P2S6Th [P4_2/m] by r²SCAN+rVV10 (remark: without LO-TO splitting) -> top zone-centre optical mode 633 1/cm
Cu2In2S5Zn [Cm] by r2SCAN meta-GGA (remark: without LO-TO splitting) -> top zone-centre optical mode 351 1/cm
Sb4Se3Te3 [Cm] by r²SCAN+rVV10 (remark: without LO-TO splitting) -> top zone-centre optical mode 190 1/cm
La4As2O4S5 [P1] by r2SCAN meta-GGA (remark: without LO-TO splitting) -> top zone-centre optical mode 471 1/cm
niobium(IV) chloride (NbCl4) [C2/m] by r²SCAN+rVV10 (remark: without LO-TO splitting) -> top zone-centre optical mode 392 1/cm
CuSiF6 [P-1] by r2SCAN meta-GGA (remark: without LO-TO splitting) -> top zone-centre optical mode 801 1/cm
H4LiN2Rb [Pnma] by r²SCAN+rVV10 (remark: without LO-TO splitting) -> top zone-centre optical mode 3446 1/cm
Cl8Ga2Ni [C2/c] by r²SCAN+U+rVV10 (remark: without LO-TO splitting) -> top zone-centre optical mode 418 1/cm
C2Cs2Pt [P-3m1] by r2SCAN meta-GGA (remark: without LO-TO splitting) -> top zone-centre optical mode 1841 1/cm; vs experiment: highest zone-centre phonon = 1835 cm⁻¹ (powder, Raman)
orthorhombic distrontium germanide by r2SCAN meta-GGA (remark: without LO-TO splitting) -> top zone-centre optical mode 154 1/cm
AsGaO3 [Cm] by r2SCAN meta-GGA (remark: without LO-TO splitting) -> top zone-centre optical mode 773 1/cm
Li2NbO6Ta [R3] by r2SCAN meta-GGA (remark: without LO-TO splitting) -> top zone-centre optical mode 902 1/cm
CsHoZnSe3 [Cmcm] by r²SCAN+rVV10 (remark: without LO-TO splitting) -> top zone-centre optical mode 235 1/cm
melilite-type CoK2O7V2 by r²SCAN+U (remark: without LO-TO splitting) -> top zone-centre optical mode 936 1/cm
ZnTi(BO3)2 [P21/c] by r2SCAN meta-GGA (remark: without LO-TO splitting) -> top zone-centre optical mode 1343 1/cm
Bi2O11Sr6 [P1] by r2SCAN meta-GGA (remark: without LO-TO splitting) -> top zone-centre optical mode 636 1/cm
Lu2W3O12 [Pbcn] by r2SCAN meta-GGA (remark: without LO-TO splitting) -> top zone-centre optical mode 1023 1/cm
Ba2Se4Zr [I4/mmm] by r²SCAN+rVV10 (remark: has imaginary modes; without LO-TO splitting) -> top zone-centre optical mode 248 1/cm
Nb2CS2 [R-3m] by r²SCAN+rVV10 (remark: without LO-TO splitting) -> top zone-centre optical mode 569 1/cm
CHf3Zn3 [Fd-3m] by r2SCAN meta-GGA (remark: without LO-TO splitting) -> top zone-centre optical mode 595 1/cm
ErS3Sc [Pnma] by r2SCAN meta-GGA (remark: without LO-TO splitting) -> top zone-centre optical mode 362 1/cm
elemental manganese (Mn) [P4_132] by r2SCAN meta-GGA (remark: without LO-TO splitting) -> top zone-centre optical mode 304 1/cm
silver metaniobate (AgNbO3) [Cmcm] by r2SCAN meta-GGA (remark: has imaginary modes; without LO-TO splitting) -> top zone-centre optical mode 889 1/cm
EuLa2S4 [I-42d] by r2SCAN meta-GGA (remark: without LO-TO splitting) -> top zone-centre optical mode 283 1/cm
Ba2O3Pd [Immm] by r2SCAN meta-GGA (remark: has imaginary modes; without LO-TO splitting) -> top zone-centre optical mode 505 1/cm
Gd2O6W [P2/c] by r2SCAN meta-GGA (remark: without LO-TO splitting) -> top zone-centre optical mode 827 1/cm
FeAl2TeO8 [Cmmm] by r²SCAN+U (remark: without LO-TO splitting) -> top zone-centre optical mode 834 1/cm
GaO6Sc3 [R-3] by r2SCAN meta-GGA (remark: without LO-TO splitting) -> top zone-centre optical mode 693 1/cm
mu-phase Fe6Ta7 by r2SCAN meta-GGA (remark: without LO-TO splitting) -> top zone-centre optical mode 338 1/cm
AgAlSi2O6 [C2/c] by r2SCAN meta-GGA (remark: without LO-TO splitting) -> top zone-centre optical mode 1121 1/cm
Cs2I6LiSc [P-3m1] by r²SCAN+rVV10 (remark: without LO-TO splitting) -> top zone-centre optical mode 302 1/cm
Ag2CrF7Ni weberite by r²SCAN+U (remark: without LO-TO splitting) -> top zone-centre optical mode 596 1/cm